S2Sn (Fd-3m, no. 227) (under uniaxial strain of +2% in the [110] direction) was studied in PET-MAD-S 1.6 (machine-learned potential), where its volume equals 23.8 Å³/atom.
Al2NbRu4Ti (P4/mmm, no. 123) (-2% isotropic strain within the (001) plane) was studied in DFT-PBEsol, where its volume equals 13.7 Å³/atom.
When InSb (F-43m) is measured, the volume is 34.12 Å³/atom (diffraction). Within DFT-PBEsol, InSb (Pmmn, no. 59) is found to have a volume of 26.8 Å³/atom.
ordered Sn2.25Si0.75O4 (C222, no. 21) was studied in PET-MAD-S 1.6 (machine-learned potential), where its volume equals 14.4 Å³/atom.
Within rev-vdW-DF2, PtReSe4 (P3m1, no. 156) (under an applied pressure of 1.5 GPa) is found to have a volume of 20.9 Å³/atom.
In experiments on CdO (Fm-3m) at ambient pressure, the volume is 12.95 Å³/atom (diffraction). monteponite (CdO) (under an applied pressure of 6 GPa) was studied in DFT-PBEsol, where its volume equals 12.4 Å³/atom.
CoFe5NiPt (P4/mmm, no. 123) (under uniaxial strain of -0.8% in the [010] direction) was studied in DFT-PBEsol, where its volume equals 11.7 Å³/atom.
NbO5Ta (P2/m, no. 10) (+1.5% isotropic strain within the (001) plane) was studied in DFT-PBEsol, where its volume equals 14.0 Å³/atom.
Within SevenNet-l3i5 (machine-learned potential), HfO6PbSr2 (Fm-3m, no. 225) is found to have a volume of 14.9 Å³/atom.
Within GFN1-xTB (tight binding), InB3N2As2 (R3m) is found to have a volume of 12.1 Å³/atom.
NbO8V2W (Pmmm, no. 47) was studied in MACE-MPA-0 (machine-learned potential), where its volume equals 11.6 Å³/atom.
Si4Ta3Zr (Pmm2, no. 25) was studied in DFT-PBE, where its volume equals 16.6 Å³/atom.